First-principles data

IrScBa2O6 (No. 225) was studied in r2SCAN meta-GGA, where its atomic volume equals 13.5 Å³ per atom.

Within r2SCAN meta-GGA, CsKB2H8 (No. 166) is found to have an atomic volume of 14.0 Å³ per atom.

Within r2SCAN meta-GGA, CrScC2 (No. 194) is found to have an atomic volume of 10.4 Å³ per atom.

Within r2SCAN meta-GGA, SnZnTi6 (No. 187) is found to have an atomic volume of 17.1 Å³ per atom.

Cu5La2Ge3 (No. 99) was studied in r2SCAN meta-GGA, where its atomic volume equals 17.9 Å³ per atom.

Ba3O (P63/mcm) was studied in r2SCAN meta-GGA, where its atomic volume equals 43.7 Å³ per atom.

Within r²SCAN+rVV10, WCa3O6 (No. 148) is found to have an atomic volume of 13.7 Å³ per atom. Measurements on WCa3O6 (P21/c) find a volume of 12.91 Å³/atom (diffraction).

Within r²SCANh, Ta6SrO16 (No. 38) is found to have an atomic volume of 12.8 Å³ per atom.

Within r2SCAN meta-GGA, Ba12PtAu6 (R-3) is found to have an atomic volume of 43.5 Å³ per atom.

Cu2CdSnSeS3 (Cm) was studied in r2SCAN meta-GGA, where its atomic volume equals 22.0 Å³ per atom.

ZrPbO4 (No. 18) (no spin) was studied in r2SCAN meta-GGA, where its atomic volume equals 12.8 Å³ per atom.

Within r2SCAN meta-GGA, Ca2Al3Ge (Cm) is found to have an atomic volume of 22.0 Å³ per atom.